Simulation summary

v2-sregTM gives a thin film exposing the (010) face of MoPt5 (thickness ~12 Å, Ni replacing the outermost Pt atoms) a density of states N(E) averaged over approximately E_F ± 0.2 eV of 1.186 states/eV per atom. PBE0 predicts that Bi4Si3O12 (bismuth orthosilicate) (#220) has a calculated largest E_g near the Fermi energy of 6.046 eV and a calculated E_LUMO − E_HOMO of 6.046 eV. When it is measured, the optical gap is 4.35 eV (single crystal, transmission cut-off wavelength). r2SCAN gives a Sb atom occupying a Si lattice site in Sc2AlSi2 (#12) (site fraction 1/12) a length of lattice vector a of 6.865 Å, a lattice parameter b of 8.080 Å, a unit-cell edge length c of 3.940 Å, a mean dopant-site bond length (CN = 9) of 2.838 Å and an atomic volume change ΔΩ/Ω_0 of 2.332 %. SOGGA gives NpNi2Ge2 (#139) (remark: not the ground state) a calculated electronic band gap of 0.00 eV. HSE06 predicts that the neutral Cs self-interstitial in cubic cesium sodium iron chloride (30-atom simulation cell) has a total spin magnetic moment of the cell of 14 μ_B and a max. atomic spin moment m_s of 4.179 μ_B. r2SCAN gives a thin film exposing the (110) face of AuAg4 (thickness ≈ 9 Å, indexed as {210} in the underlying cubic cell, Cu substituted for the outermost Ag) (remark: doubtful) a density of states N(E) averaged over approximately E_F ± 0.2 eV of 0.307 states/eV per atom. r2SCAN predicts that the (110) face of Cd2OS (#122) (7.7 Å thick layer) has a surface energy σ of 0.62 J/m2. HSE06 gives a vanadium atom occupying a Si lattice site in beta-cristobalite silica (#122) (site fraction 1/16) a calculated largest E_g near the Fermi energy of 3.123 eV, a calculated E_LUMO − E_HOMO of 3.123 eV, a total spin magnetic moment of the cell of 1 μ_B and a max. atomic spin moment m_s of 0.799 μ_B. Experimentally, undoped SiO2 (α-quartz, P3121) has a band gap of 8.9 eV.